Simulation summary

According to TASK, Ba$_{2}$IrO$_{4}$ in P4/mmm, tetragonal (remark: not the ground state) has a largest spin moment on one atom of 1.750 μB. Experiment gives Ba2IrO4 (I4/mmm) an ordered moment of 0.34 μB (for Ir, muon spin rotation). According to GGA-PBEsol, the (010) surface of Zr2CoS4 in Cm (3.6 Å film) has a largest spin moment on one atom of 1.058 μB. According to GGA-PBEsol, Sr$_{2}$RuCuO$_{6}$(1 0 0) surface in I4/m, tetragonal (film 10.5 angstroms in thickness) (remark: doubtful) has a largest spin moment on one atom of 1.075 μB. At the r²SCAN level, glaserite-type Rb$_{1.5}$Na$_{0.5}$RuO$_{4}$ shows a largest spin moment on one atom of 0.904 μB. At the HSE level, La$_{2}$ZnVO$_{6}$(11$\bar{2}$0) surface in R$\bar{3}$, rhombohedral (film 11.1 angstroms in thickness) (remark: doubtful: the result may have an error that comes from the set-up or the analysis) shows a largest spin moment on one atom of 0.820 μB. According to r²SCAN, FrMnSb in P4/nmm, tetragonal has a largest spin moment on one atom of 4.417 μB. According to r²SCAN, trirutile NiTa$_{2}$O$_{6}$ has a largest spin moment on one atom of 1.676 μB. Experiment gives it an ordered moment of 1.93 μB (tri-rutile, for Ni, 2 K, neutron powder diffraction). At the HSE level, Eu$_{2}$PI in R$\bar{3}$m, rhombohedral shows a largest spin moment on one atom of 6.913 μB. At the GGA-PBEsol level, MnFe$_{2}$Ni(11$\bar{2}$0) surface in P$\bar{6}$m2, hexagonal (film 3.7 angstroms in thickness) (remark: doubtful: the cells may differ in a second way, such as a distortion that only some of them made, so their differences needn't come from the stated change) shows a largest spin moment on one atom of 3.446 μB. At the HSE12s level, the (11-20) surface of BaMnP2Se8 in P-3 (9.1 Å film) shows a largest spin moment on one atom of 4.227 μB. At the r2SCAN+rVV10 level, a sheet of CrSCl in P3m1 (3 layers) shows a largest spin moment on one atom of 2.919 μB and an orbital moment of the most magnetic element of -0.013 μB. According to PBEsol+U, MnZnTi2O6 in R3 has a largest spin moment on one atom of 4.587 μB. According to HSE, RbCoBiCl$_{6}$ in P312, trigonal has a largest spin moment on one atom of 2.739 μB. At the r²SCAN level, FeTeO$_{3}$F in P2$_{1}$/c, monoclinic (remark: not the ground state) shows a largest spin moment on one atom of 4.051 μB. At the HISS level, USAs in P4/nmm, tetragonal shows a largest spin moment on one atom of 2.438 μB. Measurements on it find an ordered moment of 1.2 μB (ZrSiS type, for U). At the rVV10 level, an As-on-Se substitution ($\mathrm{As_{Se}}$) (site 4 of 4) in VMo$_{2}$NbSe$_{8}$ in P$\bar{6}$m2, hexagonal (1 out of 24) shows a largest spin moment on one atom of 0.938 μB.